At the TPSS level, chromium antimonide (P6$_3$/mmc) (pressure: 7.5 GPa) shows a density of states within about 0.2 eV of the Fermi energy of 0.534 states/eV per atom, an average Fermi velocity of 4.463 10⁵ m/s, an electron spin polarization in an energy window around E$_F$ of 17.58 % and a highest spin magnetic moment among all atomic sites of 2.444 μB. Experimentally, CrSb (P63/mmc) at ambient pressure has an ordered moment of 2.7 μB (for Cr, 298 K, neutron diffraction). At the PBEsol level, titania-B (+1.5% uniaxial deformation along [010]) shows a cell length a of 12.10 Å, a lattice parameter b of 3.790 Å, a unit-cell parameter c of 6.513 Å, a crystallographic density D$_x$ of 3.710 g/cm³, an average nearest-neighbor distance of 1.859 Å and a smallest first-neighbour distance of titanium of 1.769 Å. When TiO2 (C2/m) is measured, a = 12.179, b = 3.741, c = 6.525 Å (powder, diffraction, on the paper's own axes). When unstrained TiO2 (TiO2(B), monoclinic, C2/m) is measured, the density is 3.73 g/cm³. At the PBE level, PbMnTi2O6 (P4/mmm) (remark: doubtful) shows an effective mass of electrons of 0.60 mₑ. At the PET-OMAD-S (machine-learned potential) level, In2AlP2Sb (Imm2) (+1.5% biaxial strain in the (100) plane) (remark: without LO-TO splitting) shows a highest Γ-point phonon frequency of 371 cm-1. According to PBE, DyPtBi (F-43m) (-0.5% biaxial strain in the (001) plane) has an average volume per atom of 26 Å³/atom. According to MACE-MPA-0 (machine-learned potential), Sn2GeSiO8 (Pmmm) (-0.8% uniaxial strain along [100]) has a total energy per atom referenced to zero strain of 0.653 meV atom⁻¹ and a longitudinal stress in uniaxial tension (+) or compression (−) of -2.427 GPa. At the PW91 level, PbTiCSn (P3m1) shows a density of states within about 0.2 eV of the Fermi energy of 0.636 states/eV per atom and an average Fermi velocity of 2.622 10⁵ m/s. At the r2SCAN level, ScIn2YN4 (C2/m) shows an average volume per atom of 13 Å³/atom. According to PBEsol, In2CTe (R3m) (+1.5% biaxial strain in the (0001) plane) has a density of states within about 0.2 eV of the Fermi energy of 0.018 states/eV per atom, a total energy per atom referenced to zero strain of 4.336 meV atom⁻¹ and a mean biaxial stress (tension positive) of 1.908 GPa. According to PBEsol, double perovskite Ba2CoWO6 (-1.5% equibiaxial strain in (001)) has a density of states within about 0.2 eV of the Fermi energy of 0.439 states/eV per atom, an electron spin polarization in an energy window around E$_F$ of -98.63 %, a highest spin magnetic moment among all atomic sites of 2.583 μB, a total energy per atom referenced to zero strain of 3.556 meV atom⁻¹ and a mean biaxial stress (tension positive) of -3.107 GPa. When unstrained Ba2CoWO6 (cubic double perovskite, rock-salt ordered, Fm-3m) is measured, the ordered moment is 2 μB (powder, for Co, 2 K, neutron diffraction). According to PBE, Ru$_2$GeSi (P2$_1$) (-0.75% uniaxial deformation along [010]) has a cell length a of 4.820 Å, a lattice parameter b of 4.781 Å, a unit-cell parameter c of 4.839 Å, a crystallographic density D$_x$ of 9.021 g/cm³, an average nearest-neighbor distance of 2.426 Å and a smallest first-neighbour distance of germanium of 2.450 Å. According to r2SCAN, YNbO4 (P21) (+1.5% uniaxial strain along [001]) has a hole effective mass m$_h$* harmonically averaged over directions of 1.788 mₑ.